First-principles data

Q: What does r2SCAN+D3(BJ) give for C28H20N2O4 (C2/c) (at 1.5 GPa)?
A: The average volume per atom is 8.6 A^3/atom.
As measured, C28H20N2O4 (C2/c) at ambient pressure has a volume of 9.51 Å³/atom (123 K, diffraction).

Task: estimate the r²SCAN result for PdCuSbSeS (Cmc2_1).
Answer: average volume per atom 20.2 A^3/atom

Q: What does r2SCAN+D3(BJ) give for AgBiSb2Te4 (Pmmm)?
A: The average volume per atom is 29.8 A^3/atom.

Task: estimate the PBEsol result for Li3BiS4 (I4/mmm).
Answer: average volume per atom 18.3 A^3/atom

Q: What does PBEsol give for the zinc titanium oxide ZnTiO3 (Pnma)?
A: The average volume per atom is 9.9 A^3/atom.

Q: What does rVV10 give for C6H16B2Cl4N2 (P-1) ((001) in-plane biaxial strain of +1.5%)?
A: The average volume per atom is 9.9 A^3/atom.

Task: estimate the r²SCAN result for the Np-Ir compound NpIr2 (Fd-3m).
Answer: average volume per atom 18.1 A^3/atom
When NpIr2 (Fd-3m) is measured, the volume is 17.46 Å³/atom (diffraction).

Q: What does HSE06 give for BeCuGaSe3 (P1) (Cm order with 71% unlike pairs)?
A: The average volume per atom is 20.3 A^3/atom.

Task: estimate the PET-OMat-S (machine-learned potential) result for C15 TiCo2 (Fd-3m).
Answer: average volume per atom 12.2 A^3/atom
In experiments on it, the volume is 12.55 Å³/atom (diffraction).

Q: What does PBEsol give for the barium molybdenum vanadium oxide BaMoV2O8 (P-3m1) (remark: doubtful)?
A: The average volume per atom is 15.6 A^3/atom.

Q: What does PET-OMat-S (machine-learned potential) give for the Ti-Pb compound Ti3Pb (Cmcm)?
A: The average volume per atom is 18.7 A^3/atom.

Q: What does HSE06 give for the lead cadmium selenide PbCdSe2 (P3m1) (at 2 GPa)?
A: The average volume per atom is 32.1 A^3/atom.